First-principles data

AgW$_5$ (space group Cmmm) | DFT-r2SCAN | lattice parameter along the a axis 4.553 Å | length of lattice vector b 9.329 Å | length of lattice vector c 4.571 Å | theoretical density 17.57 g/cm³ | mean NN distance 2.721 Å | smallest first-neighbour distance of tungsten 2.677 Å
Ba$_5$Ca$_3$Cd$_2$ (space group P1) | DFT-HSE06 | calculated band-gap energy 0.00 eV
C15 Cr$_2$Nb (space group Fd-3m) | DFT-r2SCAN | lattice parameter along the a axis 6.897 Å | theoretical density 7.971 g/cm³ | mean NN distance 2.579 Å; vs lab value: a = 6.99 Å, density = 7.76 g/cm³
BInPSb (space group P2$_1$/m) | DFT-PBEsol | average volume per atom 20.6 Å^3/atom
N$_2$SiZn (space group R-3m), under uniaxial strain of +0.5% in the [11-20] direction | PBEsol on HSE06 bands+SOC | electron mobility averaged over all directions at 300 K 137.5 cm²/(V s) | longitudinal electron mobility (parallel to stress, 300 K) 142.1 cm²/(V s) | electron mobility μ$_e$ at 300 K averaged over directions normal to the stress axis 135.2 cm²/(V s)
TaAl2W3 (space group P4/mmm) | DFT-HSE06 | E$_f$ 0.12 eV/atom
MgZn4Se5 (space group I-4m2) | DFT-PBEsol (remark: without LO-TO splitting) | maximum zone-center phonon frequency (no LO-TO splitting) 333 1/cm
Mo$_2$W$_5$ (space group R-3m) | DFT-HSE06 | calculated band-gap energy 0.00 eV
AgCu2AuSn2 (space group I4mm) | vdW-DF-cx | density of states within about 0.2 eV of the Fermi energy 0.301 states/eV per atom
L12 GeNi$_3$, under biaxial strain of -1.5% in the (111) plane | DFT (LDA) (remark: without LO-TO splitting) | maximum zone-center phonon frequency (no LO-TO splitting) 338 1/cm
BaNiSn$_2$ (space group R-3m), cell parameters taken from BaPdSn$_2$ | DFT-PBEsol (remark: without LO-TO splitting) | maximum zone-center phonon frequency (no LO-TO splitting) 142 1/cm
Al$_3$InSb$_4$ (space group I-42m), under biaxial strain of -1% in the (100) plane | DFT-r2SCAN | average volume per atom 30.4 Å^3/atom
Sn7Pb (space group P-43m) | PET-MAD-S 1.6 (machine-learned potential) | compression modulus 37 GPa
TiV2Ga4 (space group I4/mmm) | SevenNet-l3i5 (machine-learned potential) | average volume per atom 15.1 Å^3/atom
CNbTi (space group R3m) | DFT-HSE06 | E$_f$ -0.67 eV/atom
TiZrSnC (space group P-6m2) | DFT-PBEsol | density of states within about 0.2 eV of the Fermi energy 0.439 states/eV per atom | G$_{VRH}$ 94.18 GPa | VRH Young's modulus 231.3 GPa | C$_{11}$ 258.9 GPa | C$_{12}$ 69.83 GPa | C$_{13}$ 89.83 GPa